When monoclinic TiPt3Si4 in Pm, No. 6 is calculated with PET-OMAD-S (machine-learned potential), the softest optical mode frequency at q = 0 (negative if unstable) is 64.80 cm⁻¹.
We ran rev-vdW-DF2 on monoclinic Ge4SSe2Te in Pm, No. 6 (-2% uniaxial strain along [100]) and found that its theoretical minimum direct energy gap is 0.618 eV.
When orthorhombic CuCoAl in Pmmm, No. 47 is calculated with PBEsol, the ρ_calc is 6.030 g/cm3, the mean nearest-neighbour distance is 2.369 angstrom, the lattice parameter along the a axis is 2.640 angstrom, the unit cell dimension b is 3.908 angstrom, the unit cell dimension c is 3.989 angstrom and the mean distance between the cobalt site and the 10 closest atoms is 2.428 angstrom.
We ran rigid-ion Morse (force field) on orthorhombic Fe2TiO5 in Cmc21, No. 36 (-1.5% uniaxial strain along [100]) and found that its E(ε) − E(0) is 1.867 meV per atom and its stress along the uniaxial loading direction (positive for tension) is -3.630 GPa.
When orthorhombic ordered Ge0.5Si0.5O2 in Cmmm, No. 65 (+1.6% biaxial strain in the (001) plane, other dimensions held) is calculated with HSE06@PBE, the theoretical minimum direct energy gap is 4.273 eV.
When trigonal NbSSe in P3m1, No. 156 is calculated with PBE+D3(BJ), the ρ_calc is 5.655 g/cm3, the mean nearest-neighbour distance is 2.519 angstrom, the lattice parameter along the a axis is 3.368 angstrom, the unit cell dimension c is 24.38 angstrom and the mean distance between the niobium site and the 6 closest atoms is 2.532 angstrom.
We ran r2SCAN on trigonal Lu2O2S in P-3m1, No. 164 (remark: doubtful) and found that its average electron effective mass is 0.67 m_0.
When Sc3InN4 in C2/c is calculated with SevenNet-l3i5 (machine-learned potential), the ΔE relative to the Pmmm configuration is -6.663 meV per atom.
We ran PBE on monoclinic Pb6OSe5 in C2/m, No. 12 and found that its ρ_calc is 8.108 g/cm3, its mean nearest-neighbour distance is 2.873 angstrom, its lattice parameter along the a axis is 22.19 angstrom, its unit cell dimension b is 4.332 angstrom, its unit cell dimension c is 7.461 angstrom and its lattice angle β of the conventional cell is 109.2 deg.
When Sc6InN7 in R-3m is calculated with MACE-MPA-0 (machine-learned potential), the mean atomic volume is 11.7 Å³ per atom.
When Janus SnSSe in P3m1, No. 156 (+3.6% uniaxial strain along [11-20]) is calculated with PBE+D3(BJ), the hole eff. mass (directional harmonic avg.) is 0.598 m_0, the E(ε) − E(0) is 8.940 meV per atom and the stress along the uniaxial loading direction (positive for tension) is 3.149 GPa.
We ran r2SCAN on tetragonal In4NPAs2 in P-42m, No. 111 (at 0.5 GPa) (remark: doubtful) and found that its density of electronic states g(E) within roughly 0.2 eV on either side of the Fermi level is 0.037 states/eV per atom.
We ran PET-MAD-S 1.6 (machine-learned potential) on Pt2PbSi in Pmc21 and found that its heat of formation is -0.40 eV/atom.
When an atomically thin sheet of GeSb2Te4 is calculated with PW91 (remark: doubtful), the EA is 4.32 eV.
When unstrained KSrCO3F (P-6m2) is measured, the optical gap is 6.36 eV (single crystal, UV transmission cut-off wavelength). When hexagonal KSrCO3F in P-6m2, No. 187 (-2% biaxial strain in the (0001) plane) is calculated with HSE06@PBE, the theoretical band gap is 5.92 eV.
We ran PBE+U on rhombohedral SrNi2As2O8 in R-3, No. 148 and found that its heat of formation is -1.93 eV/atom.
We ran PBEsol on orthorhombic Sc3Hf2N3O4 in Immm, No. 71 and found that its mean atomic volume is 12.8 Å³ per atom.
When L10 PtFe in P4/mmm, No. 123 is calculated with PBEsol, the softest optical mode frequency at q = 0 (negative if unstable) is 167.2 cm⁻¹.
When an atomically thin sheet of ZrSe3 (+0.8% biaxial strain in its plane) is calculated with LDA, the theoretical band gap is 0.25 eV.
When trigonal Ga3SbAs2 in P3m1, No. 156 is calculated with LDA, the ρ_calc is 5.544 g/cm3, the mean nearest-neighbour distance is 2.459 angstrom, the lattice parameter along the a axis is 4.078 angstrom, the unit cell dimension c is 9.998 angstrom and the mean distance between the antimony site and the 4 closest atoms is 2.569 angstrom.
We ran PBE on triclinic YLaSiGeO7 in P1, No. 1 (+2.4% biaxial strain in the (010) plane) and found that its average electron effective mass is 0.50 m_0.
We ran PBE on cubic Ca6N2SbAs in Fm-3m, No. 225 (+2.4% biaxial strain in the (110) plane) and found that its mean atomic volume is 23.3 Å³ per atom.
We ran PBE on delta-WN (+1.6% uniaxial strain along [1-100]) and found that its theoretical band gap is 0.00 eV.
When tetragonal TiVO4 in I-4m2, No. 119 (-1% biaxial strain in the (110) plane) is calculated with LDA, the density of electronic states g(E) within roughly 0.2 eV on either side of the Fermi level is 0.538 states/eV per atom, the spin polarization around the Fermi energy is 88.01 % and the largest single-site spin moment (m_max) is 0.840 μB.